Computed values

Within PBEsol, WMoO6 in P21 (+2% uniaxial strain along [100]) (remark: doubtful) is found to have a harmonic average of the effective mass of holes over crystal directions of 1.892 mₑ. GeSi2N4 in Pm (+2% biaxial strain in the (001) plane) was studied in HSE06@PBE, where its calculated E_g^dir equals 4.710 eV. Within r2SCAN, Hf2Ti2N3 in R3m (on the lattice of Hf2Zr2N3) is found to have an electronic density of states near the Fermi level (within about 0.2 eV) of 0.665 states/eV per atom. Within GFN1-xTB (tight binding), ordered Si0.5Ge0.375Sn0.125 in Pm, No. 6 ((100) biaxial strain, ε = -1.5%) is found to have an energy difference ΔE with respect to the unstrained lattice of 5.546 meV atom⁻¹ and a ⟨σ_∥⟩ (tension positive) of -2.527 GPa. Within SevenNet-0 (machine-learned potential), PdAu4Cu3Sn4 in C2/m (-2.4% uniaxial strain along [001]) is found to have a mean atomic volume of 19.0 Å3/atom. Within r2SCAN, Ruddlesden-Popper Sr2ZrO4 in I4/mmm, No. 139 (uniaxial strain ε = -0.5% along [110]) is found to have a mean lateral strain ε_lat of 0.147 %. ordered Zr0.5Ti0.5O2 in Cmmm, No. 65 was studied in PBEsol, where its mean atomic volume equals 11.5 Å3/atom. Sc4InAlN6 in C2/m (+1% uniaxial strain along [001]) was studied in PBE, where its calculated E_gap equals 0.93 eV. HfRuMoN3 in I4mm (at 8 GPa) was studied in PBEsol, where its cell length a equals 3.092 Å, its cell parameter along the c axis equals 12.92 Å, its crystal density equals 11.23 g/cc, its mean nearest-neighbor separation equals 2.030 Å, its shortest center-to-vertex distance in the Mo coordination polyhedron equals 1.932 Å and its longest Mo–neighbour distance in the first coordination sphere equals 1.932 Å. cubic CsMnF3 in Pm-3m, No. 221 was studied in r2SCAN (remark: not the ground state), where its incompressibility equals 71 GPa. Within optB88-vdW, ZrHfSiO6 in P2 (remark: doubtful) is found to have a harmonic average of the effective mass of holes over crystal directions of 2.362 mₑ. B20 MnSi in P2_13, No. 198 ((001) biaxial strain, ε = +1%) was studied in MACE-MPA-0 (machine-learned potential), where its mean atomic volume equals 11.9 Å3/atom. Experiment gives unstrained MnSi (P213) a volume of 11.82 Å³/atom (diffraction). Within r2SCAN, intermetallic Au3In2Bi in C2/m, No. 12 (remark: doubtful: it includes the strain energy of another functional's geometry) is found to have an enthalpy of formation of -0.02 eV per atom. ordered In0.5Ga0.25Al0.25Sb0.25As0.75 in Pmm2, No. 25 was studied in HSE06, where its calculated E_g^dir equals 0.967 eV. Within TPSS, ordered YGa0.5Al0.5N2 in Imma, No. 74 (Imma site ordering, fraction of unlike pairs = 46%) (remark: doubtful: it includes the strain energy of another functional's geometry) is found to have an enthalpy of formation of -1.09 eV per atom. calcium cobalt antimonide (Ca3Co8Sb4) in Fm-3m, No. 225 was studied in PBE, where its mean atomic volume equals 17.0 Å3/atom.